We ran PBEsol+DMFT on monoclinic MoZrTi<sub>2</sub>S<sub>8</sub> in P2/m, no. 10 and found that its calculated band gap is 0.00 eV.
When monoclinic Sn<sub>2</sub>ZrPb<sub>3</sub>O<sub>9</sub> in Cm, no. 8 is calculated with r²SCAN, the calculated band gap is 3.56 eV.
When rhombohedral PdCoSi<sub>4</sub> in R-3m, no. 166 (in the unit cell of RuPdSi<sub>4</sub>) is calculated with r2SCAN+rVV10, the calculated band gap is 0.00 eV.
We ran WC on rhombohedral PbSrO<sub>3</sub> in R-3c, no. 167 (in the unit cell of SrTiO<sub>3</sub>) and found that its calculated band gap is 1.41 eV. When unstrained PbSrO3 (Pnma) is measured, the band gap is 1.76 eV (optical).
When CdZnSe2 in P3m1 (-1.2% biaxial strain in the (0001) plane) is calculated with HSE, the calculated band gap is 1.45 eV. In the lab, unstrained CdZnSe2 (alloy, F-43m) shows a band gap of 2.1 eV (experimental value quoted from Adachi's 2009 compilation).
When cubic CaGeBr<sub>6</sub> in Fm-3m, no. 225 is calculated with HSE, the calculated band gap is 0.97 eV.
We ran LAK on HfZr3O8 in P-4m2 and found that its calculated band gap is 4.83 eV.
We ran HSE on CaNi3SiGe3O12 in R-3 and found that its calculated band gap is 4.08 eV.